1. Fe2PdS4 [R-3m]: r2SCAN+rVV10 V/N 16.2 Å³ per atom
2. CuZr2O5 [Cmmm]: r²SCAN V/N 14.5 Å³ per atom
3. Au2ISb [P3]: r2SCAN+rVV10 V/N 28.4 Å³ per atom
4. Ca3SnO4 [R-3m]: r²SCAN V/N 14.9 Å³ per atom
5. magnesium rhenium nitride (MgReN3) [Cc]: r²SCAN V/N 17.2 Å³ per atom
6. MnFe2IrO6 [R32]: r2SCAN+U V/N 10.5 Å³ per atom
7. Se4TeTi2V [P-1]: r2SCAN+rVV10 V/N 22.2 Å³ per atom
8. scandium chromium arsenide (ScCr2As2) [P-3m1]: r2SCAN+rVV10 V/N 17.3 Å³ per atom
9. Ni2InAlO5 [Cm]: r2SCAN+U V/N 10.4 Å³ per atom
10. Sn-Bi compound Sn3Bi2 [P-3m1]: r2SCAN+rVV10 V/N 35.1 Å³ per atom
11. chromium diboride [Cmmm]: r²SCAN V/N 7.8 Å³ per atom; vs experiment: CrB2 (P6/mmm): volume = 7.82 Å³/atom (diffraction)
12. Li-Mg-Bi compound Li26MgBi9 [P63/mcm]: r2SCAN+rVV10 V/N 21.0 Å³ per atom
13. zinc scandium nitride (Zn3ScN3) [P63/mmc]: r²SCAN V/N 11.4 Å³ per atom
14. titanium tantalum nitride (Ti2TaN2) [C2/m]: r²SCAN V/N 11.5 Å³ per atom
15. NiBTe3 [C2/m]: r2SCAN+rVV10 V/N 22.6 Å³ per atom
16. CaIn2TiO6 [R3]: r²SCAN V/N 12.3 Å³ per atom
17. Al2B4Mn4O12Te [I-42m]: r2SCAN+U V/N 12.1 Å³ per atom
18. vanadium chromium silicide (V2Cr3Si) [P-3m1], spin-unpolarized: r²SCAN V/N 11.9 Å³ per atom
19. vanadium palladium antimonide (V3PdSb3) [C2/c]: r2SCAN+rVV10 V/N 19.2 Å³ per atom
20. Sr4Nb3O10 [I4/mmm]: r²SCAN V/N 13.8 Å³ per atom
21. Ba3HfO5 [P4/mmm]: r²SCAN V/N 17.9 Å³ per atom
22. Se5SiV2 [C2/m]: r2SCAN+rVV10 V/N 22.2 Å³ per atom
23. lanthanum nickel oxide (La2NiO5) [Cccm]: r2SCAN+U V/N 12.7 Å³ per atom
24. Ti-Ta-Cr compound TiTaCr [Cmcm]: r²SCAN V/N 15.7 Å³ per atom
25. rutile manganous fluoride [P42/mnm]: HSE06 V/N 13.2 Å³ per atom; vs experiment: volume = 13.10 Å³/atom (diffraction)
26. palladium carbide (Pd2C) [C2/m]: r²SCAN V/N 13.2 Å³ per atom
27. chromium bismuth arsenide (CrBi3As) [P-1]: r2SCAN+rVV10 V/N 28.1 Å³ per atom
28. nickel tin oxide (Ni3SnO5) [Pca21]: r2SCAN+U+rVV10 V/N 10.1 Å³ per atom
29. niobium molybdenum manganese phosphide (NbMoMn3P5) [Pmn21]: r2SCAN+rVV10 V/N 13.5 Å³ per atom
30. Au2Sc2SnS4 [Pm]: r2SCAN+rVV10 V/N 21.7 Å³ per atom
31. titanium vanadium oxide (TiV2O4) [Fd-3m]: r²SCAN V/N 10.8 Å³ per atom
32. cerium cobalt indium chloride (CeCoInCl6) [Pc]: r2SCAN+U V/N 28.5 Å³ per atom